hexagonal Na2S in P63/mmc, no. 194 by LDA → cell volume per atom 18.9 Å3/atom; vs measured: Na2S (Fm-3m): volume 23.39 Å³/atom (diffraction)
hexagonal ordered Ta0.5Nb0.5C in P-6m2, no. 187, at 3 GPa by RPBE → cell volume per atom 11.3 Å3/atom
tetragonal BaAl4 in I4/mmm, no. 139, at 8 GPa by PET-MAD-S 1.6 (machine-learned potential) → cell volume per atom 21.0 Å3/atom
orthorhombic Ti2NBr in Pmm2, no. 25, +0.75% biaxial strain in the (001) plane by MACE-MPA-0 (machine-learned potential) → cell volume per atom 14.6 Å3/atom